First-principles data

Q: What does HISS+SOC give for K2HgPbO4 [P2/m]?
A: The volume is 15.5 Å³/atom.

Task: estimate the BEEF-vdW result for the sodium lithium telluride Na3LiTe2 [P-4m2, #115].
Answer: volume 30.7 Å³/atom

Task: estimate the PBEsol result for PbHg3S2Te2 [Amm2, #38].
Answer: bulk modulus 43 GPa

Q: What does r2SCAN+rVV10 give for B4P3N [Imm2] (+1% biaxial strain in the (010) plane)?
A: The lowest optical phonon at the zone centre (negative if imaginary) is 63.32 cm⁻¹.

Q: What does HSE06 give for Pt4AgTiCu4 [Pmmm] (-4.5% biaxial strain in the (100) plane)?
A: The calculated band gap is 0.00 eV.

Task: estimate the r2SCAN result for the scandium zinc gallium silicide ScZnGaSi [Pmmm, #47] (on the lattice of ScZnGaAl) (remark: doubtful).
Answer: mean Fermi velocity 6.565 10⁵ m/s

Q: What does PET-MAD-S 1.6 (machine-learned potential) give for the barium scandium oxide Ba3Sc4O9 [R-3, #148] (+4.5% biaxial strain in the (11-20) plane)?
A: The volume is 15.3 Å³/atom.

Q: What does r2SCAN-L give for MgScPtRh [F-43m]?
A: The volume is 16.2 Å³/atom.

Task: estimate the MS2 result for TaVSi2Sb2 [P4mm, #99].
Answer: calculated band gap 0.00 eV

Q: What does HISS give for zirconium diselenide [P21/m, #11] (on the lattice of ZrS2)?
A: The calculated smallest direct gap is 1.498 eV.
When unstrained ZrSe2 (P-3m1) is measured, the smallest direct gap is 1.61 eV.

Task: estimate the HSE06 result for the zirconium titanium silicide ZrTiSi [I4/mmm, #139] (+2.4% biaxial strain in the (001) plane).
Answer: lowest optical phonon at the zone centre (negative if imaginary) 135.4 cm⁻¹

Q: What does PET-MAD-S 1.6+D3(BJ) (machine-learned potential) give for Ca2PN3 [Cmc21, #36]?
A: The volume is 13.5 Å³/atom.

Q: What does r2SCAN give for the magnesium lanthanum titanium oxide MgLa2TiO6 [R-3, #148]?
A: The formation energy is -3.56 eV/atom.

Q: What does r2SCAN give for Ga2S2Se [Imm2, #44]?
A: The lattice constant a is 3.701 Å, the lattice constant b is 11.45 Å, the lattice constant c is 5.401 Å, the density is 4.101 g/cm³ and the mean distance to the nearest neighbour is 2.327 Å.

Q: What does SevenNet-0 (machine-learned potential) give for the sodium silver platinum bromide NaAgPtBr6 [P312, #149]?
A: The lowest optical phonon at the zone centre (negative if imaginary) is 21.47 cm⁻¹.

Task: estimate the TASK result for the hafnium niobium oxide HfNb2O7 [Pa-3, #205].
Answer: calculated smallest direct gap 4.839 eV

Q: What does r2SCAN give for intermetallic VAu4 [I4/m, #87] (remark: not the ground state)?
A: The volume is 16.9 Å³/atom.

Q: What does PBEsol give for the cesium strontium fluoride Cs2SrF4 [I4/mmm, #139]?
A: The formation energy is -3.20 eV/atom.

Task: estimate the PBEsol result for PbSi4C [Imm2, #44] (-1.2% uniaxial strain along [010]) (remark: without LO-TO splitting).
Answer: highest zone-center phonon 641 cm-1

Q: What does PBEsol give for Sc2AsN [P4/mmm]?
A: The transverse speed of sound in a polycrystal is 4.284 km/s and the elastic Debye temperature is 562.3 K.

Q: What does r2SCAN0 give for AgHg2GaTe4 [I-42m]?
A: The calculated smallest direct gap is 1.420 eV.

Task: estimate the HSE06 result for SnC [P3m1] (+2.4% biaxial strain in the (0001) plane).
Answer: calculated smallest direct gap 1.297 eV

Task: estimate the PBEsol result for intermetallic MnCo2Ni2 [C2/m, #12].
Answer: mean distance from Ni to its 12 nearest neighbours 2.459 Å and mean distance from Co to its 12 nearest neighbours 2.456 Å

Task: estimate the MACE-MPA-0 (machine-learned potential) result for Zr2PdNi3Al2 [P3m1].
Answer: lowest optical phonon at the zone centre (negative if imaginary) 100.5 cm⁻¹

Q: What does PBEsol give for silicon carbide [Imm2, #44] (+0.75% biaxial strain in the (010) plane)?
A: The calculated band gap is 0.31 eV.
Experiment gives unstrained SiC (6H, P63mc) a band gap of 3.02 eV (indirect).

Q: What does HISS+SOC give for Sn4SSe7 [P3m1, #156]?
A: The calculated band gap is 1.08 eV.

Q: What does HSE06 give for the yttrium nickel boride YNiB2 [Amm2, #38] (at 2 GPa)?
A: The calculated band gap is 0.00 eV.

Q: What does r2SCAN give for intermetallic AuPt2Sn [P4/mmm, #123]?
A: The formation energy is -0.20 eV/atom.

Task: estimate the r2SCAN result for C5Si3 [Amm2, #38].
Answer: formation energy 0.75 eV/atom

Q: What does HSE06+D3(BJ) give for the titanium niobium selenide TiNbSe4 [P2/m, #10] (+2% biaxial strain in the (001) plane, other dimensions held)?
A: The calculated band gap is 0.00 eV.

Task: estimate the SCAN+rVV10 result for the magnesium hafnium fluoride MgHfF6 [Fm-3m, #225].
Answer: calculated band gap 8.24 eV

Q: What does MS-PBEl give for C54 titanium disilicide [Fddd, #70] (-3.6% biaxial strain in the (001) plane, other dimensions held)?
A: The density of states within about 0.2 eV of the Fermi level is 0.342 states/eV per atom, the energy relative to the unstrained cell is 44.42 meV/atom and the mean in-plane stress, positive in tension is -15.43 GPa.